Bi2Pt4Sb2Ti3 (space group I-42m) by r2SCAN → electronic dielectric constant 20.3, ε0 − ε∞ 3.80, refractive index n 4.51, birefringence δ 0.039, R (below Eg) 0.406, electronic polarizability 50.2 Å³ per formula unit
CaH4Rb2 (space group I4/mmm) by HSE06 → electronic dielectric constant 2.77, refractive index n 1.67, birefringence δ 0.011, R (below Eg) 0.062, electronic polarizability 13.2 Å³ per formula unit
Ba2F8Ge (space group C2/m) by r2SCAN (remark: has imaginary modes) → electronic dielectric constant 2.29, refractive index n 1.51, birefringence δ 0.029, R (below Eg) 0.042, electronic polarizability 12.0 Å³ per formula unit, wavenumber of the highest-lying longitudinal polar phonon 684 cm^-1
BaGa2Se4 (space group Cccm) by r2SCAN and r2SCAN+rVV10 → electronic dielectric constant 5.50, ε0 − ε∞ 3.57, refractive index n 2.35, birefringence δ 0.260, R (below Eg) 0.162, electronic polarizability 28.7 Å³ per formula unit
AgCuIn2S4 (space group I-42m) by r2SCAN → electronic dielectric constant 8.42, ε0 − ε∞ 3.19, refractive index n 2.90, birefringence δ 0.001, R (below Eg) 0.238, electronic polarizability 31.0 Å³ per formula unit
Nb2SbO7F (space group Cmmm) by r2SCAN (remark: has imaginary modes) → electronic dielectric constant 5.20, refractive index n 2.28, birefringence δ 0.454, R (below Eg) 0.152, electronic polarizability 18.4 Å³ per formula unit, wavenumber of the highest-lying longitudinal polar phonon 986 cm^-1
Cu2FeF9 (space group P-3m1) by HSE06 → electronic dielectric constant 3.72, refractive index n 1.93, birefringence δ 0.010, R (below Eg) 0.101, electronic polarizability 18.2 Å³ per formula unit
AgBO2 (silver metaborate) (space group C2/c) by HSE06 → electronic dielectric constant 3.31, refractive index n 1.82, birefringence δ 0.071, R (below Eg) 0.085, electronic polarizability 4.97 Å³ per formula unit
Cu2F8Ti (space group C2/m) by HSE06 → electronic dielectric constant 2.57, refractive index n 1.60, birefringence δ 0.081, R (below Eg) 0.053, electronic polarizability 10.6 Å³ per formula unit
As2CaO8Zr (space group I-4m2) by r2SCAN → electronic dielectric constant 3.63, ε0 − ε∞ 7.85, refractive index n 1.91, birefringence δ 0.160, R (below Eg) 0.097, electronic polarizability 16.6 Å³ per formula unit
GaGeHSr (space group P3m1) by HSE06 → electronic dielectric constant 12.7, refractive index n 3.57, birefringence δ 0.644, R (below Eg) 0.316, electronic polarizability 14.6 Å³ per formula unit
Cs2F6FeTl (space group Fm-3m) by r2SCAN+U and HSE06 → electronic dielectric constant 2.62, ε0 − ε∞ 9.48, refractive index n 1.62, birefringence δ 0.000, R (below Eg) 0.056, electronic polarizability 16.4 Å³ per formula unit
K2SeBr6 (space group Fm-3m) by HSE06 → electronic dielectric constant 4.36, refractive index n 2.09, birefringence δ 0.000, R (below Eg) 0.124, electronic polarizability 35.0 Å³ per formula unit
F3NaO8Pr2S2 (space group C2/c) by r2SCAN → electronic dielectric constant 2.76, ε0 − ε∞ 6.51, refractive index n 1.66, birefringence δ 0.035, R (below Eg) 0.062, electronic polarizability 17.8 Å³ per formula unit
Cu4HfTe4 (space group I-42m) by r2SCAN and r2SCAN+rVV10 → electronic dielectric constant 9.80, ε0 − ε∞ 0.62, refractive index n 3.13, birefringence δ 0.032, R (below Eg) 0.266, electronic polarizability 38.8 Å³ per formula unit
O6PdSr3Zn (space group R-3c) by r2SCAN → electronic dielectric constant 4.57, ε0 − ε∞ 8.83, refractive index n 2.14, birefringence δ 0.158, R (below Eg) 0.132, electronic polarizability 19.2 Å³ per formula unit
F6NiSn2 (space group C2/c) by HSE06 → electronic dielectric constant 2.96, refractive index n 1.72, birefringence δ 0.051, R (below Eg) 0.070, electronic polarizability 13.6 Å³ per formula unit
BaSbF5 (space group Pbcm) by r2SCAN → electronic dielectric constant 2.47, ε0 − ε∞ 5.24, refractive index n 1.57, birefringence δ 0.048, R (below Eg) 0.050, electronic polarizability 9.66 Å³ per formula unit
BaNb4O17Ti3 (space group Cmcm) by r2SCAN (remark: has imaginary modes) → electronic dielectric constant 5.44, refractive index n 2.33, birefringence δ 0.053, R (below Eg) 0.160, electronic polarizability 45.0 Å³ per formula unit, wavenumber of the highest-lying longitudinal polar phonon 911 cm^-1
Ag2BeGeSe4 (space group I-4) by HSE06 → electronic dielectric constant 7.18, refractive index n 2.68, birefringence δ 0.038, R (below Eg) 0.208, electronic polarizability 29.6 Å³ per formula unit
CsPbF3 (space group R3c) by r2SCAN → electronic dielectric constant 2.78, ε0 − ε∞ 10.8, refractive index n 1.67, birefringence δ 0.003, R (below Eg) 0.063, electronic polarizability 9.83 Å³ per formula unit [experiment: CsPbF3 (Pm-3m): refractive index = 1.599 (powder, at 589 nm, grain immersion)]
AlCr3S8Zn2 (space group R-3m) by HSE06 → electronic dielectric constant 6.99, refractive index n 2.64, birefringence δ 0.078, R (below Eg) 0.204, electronic polarizability 39.8 Å³ per formula unit
Pd2GeO6 (space group C2/m) by HSE06 → electronic dielectric constant 6.28, refractive index n 2.51, birefringence δ 1.063, R (below Eg) 0.185, electronic polarizability 15.3 Å³ per formula unit
K2SO3 (dipotassium sulfite) (space group P-3m1) by r2SCAN → electronic dielectric constant 2.40, ε0 − ε∞ 4.45, refractive index n 1.55, birefringence δ 0.034, R (below Eg) 0.046, electronic polarizability 8.08 Å³ per formula unit
Ba2GaLiS4 (space group P2_1/m) by r2SCAN and r2SCAN+rVV10 → electronic dielectric constant 4.68, refractive index n 2.16, birefringence δ 0.029, R (below Eg) 0.135, electronic polarizability 26.0 Å³ per formula unit, wavenumber of the highest-lying longitudinal polar phonon 448 cm^-1
calcium oxyapatite (Ca10O25P6) by r2SCAN (remark: has imaginary modes) → electronic dielectric constant 2.80, refractive index n 1.67, birefringence δ 0.004, R (below Eg) 0.064, electronic polarizability 47.5 Å³ per formula unit, wavenumber of the highest-lying longitudinal polar phonon 1127 cm^-1 [experiment: Ca10O25P6 (voelckerite (apatite group)): refractive index = 1.633 (at 589 nm)]
Sr3CoRhO6 (space group C2/c) by HSE06 → electronic dielectric constant 4.75, refractive index n 2.18, birefringence δ 0.394, R (below Eg) 0.138, electronic polarizability 19.5 Å³ per formula unit
LiInGeO4 (space group Pnma) by r2SCAN → electronic dielectric constant 3.44, ε0 − ε∞ 6.59, refractive index n 1.86, birefringence δ 0.027, R (below Eg) 0.090, electronic polarizability 8.76 Å³ per formula unit
olivine GeNaO4Y by r2SCAN → electronic dielectric constant 3.07, ε0 − ε∞ 5.31, refractive index n 1.75, birefringence δ 0.044, R (below Eg) 0.075, electronic polarizability 9.43 Å³ per formula unit
DyLiS2 (space group R-3m) by HSE06 → electronic dielectric constant 5.22, refractive index n 2.29, birefringence δ 0.185, R (below Eg) 0.153, electronic polarizability 11.4 Å³ per formula unit
LiAlAs2O7 (space group C2) by r2SCAN → electronic dielectric constant 3.08, ε0 − ε∞ 7.17, refractive index n 1.75, birefringence δ 0.024, R (below Eg) 0.075, electronic polarizability 11.6 Å³ per formula unit
ClO3SmTi (space group C2/m) by r2SCAN → electronic dielectric constant 4.29, ε0 − ε∞ 32.2, refractive index n 2.07, birefringence δ 0.108, R (below Eg) 0.122, electronic polarizability 11.6 Å³ per formula unit